Computed values

## CrCo4 (space group I4/m)
PBEsol+DMFT results
long-time d-shell moment in the paramagnet (maximum over sites): 0.736 Bohr magnetons
max. d-shell μ_inst: 2.295 Bohr magnetons
m*/m_band: 1.951

## ordered TiNbSe0.75S0.25 (space group I4mm, tetragonal)
r²SCAN+D3(BJ) results
average volume per atom: 17.9 Å3/atom

## A15 IrV3, +1.2% isotropic strain within the (111) plane
hybrid DFT (HSE06) results
average volume per atom: 13.4 Å3/atom
experiment: unstrained IrV3 (Pm-3n): volume = 13.70 Å³/atom (diffraction)

## In2Te5 (diindium pentatelluride) (space group C2/m, monoclinic)
r²SCAN+D4 results
electron effective mass: 0.31 m_e

## Sn2Rh (space group Fm-3m, cubic)
DFT (r2SCAN) results
remark: doubtful
electronic density of states near the Fermi level (within about 0.4 eV): 0.416 states/eV per atom

## Cu8Ag (space group I4/mmm, tetragonal), +2.4% isotropic strain within the (001) plane
BEEF-vdW results
remark: doubtful: the k-mesh, or the interpolation on it, may be too coarse
electronic density of states near the Fermi level (within about 0.2 eV): 0.297 states/eV per atom

## Cs4HFBr2 (space group P2/m, monoclinic)
DFT (r2SCAN) results
one-third of the trace of the high-frequency dielectric tensor: 2.562
mean long-wavelength refractive index: 1.601

## AlZn2CuS4 (space group I-42m, tetragonal)
DFT (r2SCAN) results
average volume per atom: 19.0 Å3/atom

## CuAlSe2 (copper aluminium diselenide) (space group P4_2/m, tetragonal)
DFT (r2SCAN) results
average volume per atom: 26.4 Å3/atom
experiment: CuAlSe2 (I-42d): volume = 21.54 Å³/atom (diffraction)

## Cu2AsTe (space group P-6m2, hexagonal)
MACE-MPA-0 (machine-learned potential) results
heat of formation: 0.03 eV atom⁻¹

## PbO (lead monoxide) (space group P6_3/mmc, hexagonal), at the lattice parameters of BaO
DFT (PBEsol) results
calculated band gap: 0.00 eV
experiment: unstrained PbO (α-PbO litharge, tetragonal, P4/nmm): band gap = 1.92 eV

## SnKH (space group Ama2, orthorhombic), -1% isotropic strain within the (001) plane
N12-SX results
calculated band gap: 0.94 eV

## ordered AlP0.4As0.4Sb0.2 (space group I-4m2, tetragonal)
DFT (r2SCAN) results
electron effective mass: 0.37 m_e

## VS2 (space group P63mc)
rVV10 results
average volume per atom: 17.8 Å3/atom

## Hf2TiS6 (space group P-3m1), +2% biaxial strain in the (0001) plane
MACE-MPA-0+D3(BJ) (machine-learned potential) results
lowest optical phonon frequency at Γ (imaginary shown as negative): -72.28 cm-1

## BaAl2SiSe6 (space group P1), +2.4% biaxial strain in the (010) plane, other dimensions held
PBEsol+D3(BJ) results
calculated band gap: 2.56 eV